First-principles data

Q: What does PBEsol give for Hg₂SbI (P6̄m2) (at 0.5 GPa)?
A: The lattice constant a is 4.126 Å, the lattice constant c is 7.799 Å, the density is 9.386 g/cm³, the mean distance to the nearest neighbour is 3.023 Å and the mean distance from the Hg site to its 7 nearest neighbours is 3.146 Å.

Q: What does PBEsol give for Sn₅S₂Se₃ (Immm) (at 0.5 GPa)?
A: The lattice constant a is 4.133 Å, the lattice constant b is 5.852 Å, the lattice constant c is 20.64 Å, the density is 5.953 g/cm³, the mean distance to the nearest neighbour is 2.900 Å and the mean distance from the Sn site to its 6 nearest neighbours is 2.923 Å.

Task: estimate the PBEsol result for AgCu2Sn (Pmm2) (-1.5% uniaxial strain along [001]).
Answer: lattice constant a 4.437 Å, lattice constant b 5.629 Å, lattice constant c 4.914 Å, density 9.571 g/cm³, mean distance to the nearest neighbour 2.717 Å and shortest distance from Ag to its first shell of neighbours 2.690 Å

Q: What does PBEsol give for Cr2FeRuN (P4/mmm)?
A: The lattice constant a is 3.765 Å, the lattice constant c is 3.669 Å, the density is 8.778 g/cm³, the mean distance to the nearest neighbour is 2.012 Å, the shortest distance from N to its first shell of neighbours is 1.834 Å and the longest distance from N to its first shell of neighbours is 1.882 Å.

Q: What does PBE+U give for TaVO₅ (Pnma)?
A: The lattice constant a is 12.05 Å, the lattice constant b is 5.614 Å and the lattice constant c is 7.059 Å.
As measured, it has a = 11.86, b = 5.516, c = 6.928 Å (diffraction, on the paper's own axes).

Q: What does PBE+D3(BJ) give for MoSSe (P6̄m2)?
A: The lattice constant a is 3.211 Å, the lattice constant c is 24.82 Å, the density is 6.207 g/cm³ and the mean distance to the nearest neighbour is 2.454 Å.

Q: What does PBE+U give for TmEuAu₈B₂ (P6/mmm)?
A: The lattice constant a is 5.842 Å and the lattice constant c is 7.573 Å.

Q: What does rev-vdW-DF2 give for W₂Mo₂S₃Te₅ (Pm)?
A: The lattice constant a is 5.861 Å, the lattice constant b is 3.388 Å, the lattice constant c is 13.58 Å, the density is 7.966 g/cm³, the mean distance to the nearest neighbour is 2.602 Å and the β of the conventional cell is 90.05 °.

Q: What does PBE+U give for LiCr₇O₁₂ (Im3̄)?
A: The lattice constant a is 7.423 Å.

Task: estimate the PBE result for MoTaAs₃ (C2/m).
Answer: lattice constant a 13.49 Å, lattice constant b 3.340 Å, lattice constant c 9.773 Å, density 9.093 g/cm³, mean distance to the nearest neighbour 2.562 Å and β of the conventional cell 123.7 °

Q: What does PBE give for NaLiTaNbO₆ (R3) (+3.6% uniaxial strain along [0001])?
A: The lattice constant a is 5.319 Å, the lattice constant c is 15.84 Å, the density is 5.133 g/cm³, the mean distance to the nearest neighbour is 1.972 Å, the shortest distance from O to its first shell of neighbours is 1.890 Å and the longest distance from O to its first shell of neighbours is 2.165 Å.

Task: estimate the PBEsol result for PtCuAl₂ (P2/m) (+1.5% biaxial strain in the (001) plane).
Answer: lattice constant a 4.484 Å, lattice constant b 2.874 Å, lattice constant c 4.769 Å, density 9.108 g/cm³, mean distance to the nearest neighbour 2.591 Å and shortest distance from Pt to its first shell of neighbours 2.591 Å